CrBr2F2 (Cmmm) by r²SCAN+U+rVV10 -> principal component of the electric field gradient at the chromium site 1.98 ×10²¹ V/m², chromium electric field gradient (EFG) asymmetry parameter 0.64, abs(CQ) for Cr 7.17 MHz, highest Cr NQR frequency 3.82 MHz, principal component of the electric field gradient at the bromine site -45.4 ×10²¹ V/m², bromine electric field gradient (EFG) asymmetry parameter 0.89
MoCr2F8 (C2/m) by r²SCAN+U -> abs(CQ) for Mo 1.71 MHz, highest Mo NQR frequency 0.479 MHz
ushkovite (MgFe2(PO4)2(OH)2·8H2O) by r²SCAN+U -> V/N 8.5 Å³ per atom; vs measured: volume = 8.58 Å³/atom (diffraction)
Li2HfBr6 (P-31c) by r²SCAN+rVV10 -> per-atom electron population of the occupied Hf(5d) states 2.5, per-atom electron population of the occupied Br(4p) states 5.4, Br 4p-band center vs. VBM (occupied states) -1.54 eV